ordered Sn0.5Ge0.5Se (R3m) by PBE → mean atomic volume 25.9 A^3/atom
Sr2Ni3Te2O12 (C2) by r²SCAN → mean atomic volume 13.4 A^3/atom
Rb2AgAs (Cmcm) by r2SCAN+rVV10 → mean atomic volume 32.0 A^3/atom
ZrFe4Al8 (I4/mmm) by r²SCAN → mean atomic volume 14.1 A^3/atom
K2CuAuCl6 (C2/m) by r2SCAN+rVV10 → mean atomic volume 25.9 A^3/atom
Cs2PtTe2 (Immm) by PBE → mean atomic volume 39.7 A^3/atom
Dy3TiBi5 (Pbcm) by r2SCAN+rVV10 → mean atomic volume 28.6 A^3/atom
Ba3Fe2O7 (Cmcm) by r2SCAN+U → mean atomic volume 13.9 A^3/atom
Zr2AsTe2 (R-3m) by r2SCAN+D4 → mean atomic volume 26.5 A^3/atom
strontium metavanadate (Cmc2_1), no spin by r2SCAN+rVV10 → mean atomic volume 12.2 A^3/atom; vs expt.: SrV2O6 (Pnma): volume = 12.49 Å³/atom (diffraction)
Ca7Fe2O10 (P-3m1) by r2SCAN+U → mean atomic volume 13.3 A^3/atom
SrNi2P2 (I4/mmm) by r²SCAN → mean atomic volume 16.8 A^3/atom
Na2La3PS4 (R-3m) by r²SCAN → mean atomic volume 26.6 A^3/atom
NbRhSb (F-43m) by PBE → mean atomic volume 20.0 A^3/atom
orthorhombic bismuth nickelate by r2SCAN+U → mean atomic volume 11.5 A^3/atom
Yb5Pt2 (C2/c) by r²SCAN → mean atomic volume 26.7 A^3/atom
Tm3ScS6 (R3) by r²SCAN → mean atomic volume 24.4 A^3/atom
Li2ZnBO2(BO3) (Cmc21) by r²SCAN → mean atomic volume 9.4 A^3/atom
TiMn2Rh4Ge (P4/nmm) by r²SCAN → mean atomic volume 14.0 A^3/atom
Sr2AuTaO6 (I4/m) by r2SCANh → mean atomic volume 13.6 A^3/atom
Y2ZrO5 (C2/m) by r²SCAN → mean atomic volume 13.8 A^3/atom
Na4SiO4 (Cmcm) by HSE06 → mean atomic volume 12.8 A^3/atom; vs expt.: Na4SiO4 (P-1): volume = 12.71 Å³/atom (diffraction)
Cu2Sc3F15 (P2/m) by r²SCAN → mean atomic volume 15.5 A^3/atom
LuCu3Fe4O12 (Im-3) by r2SCAN+U → mean atomic volume 9.9 A^3/atom; vs expt.: volume = 9.74 Å³/atom (300 K, diffraction)
BaCd(SO4)2 (C2/c) by HSE06 → mean atomic volume 15.5 A^3/atom
InSn2I4Cl (Fmm2) by r2SCAN+rVV10 → mean atomic volume 35.5 A^3/atom
VMo2N2 (I4/mmm) by PBE → mean atomic volume 10.7 A^3/atom
Li2Sb (P-62c) by r²SCAN → mean atomic volume 19.8 A^3/atom; vs expt.: volume = 19.83 Å³/atom (diffraction)
SrHfO3 (Pnma) by r2SCAN+rVV10 → mean atomic volume 13.5 A^3/atom
Te (I4/mcm) by PBE → mean atomic volume 39.1 A^3/atom; vs expt.: Te (P3121): volume = 33.99 Å³/atom (diffraction)
TlTaOCl4 (C2/m) by r2SCAN+rVV10 → mean atomic volume 23.6 A^3/atom
Heusler Pd2TiIn by PBE → mean atomic volume 16.8 A^3/atom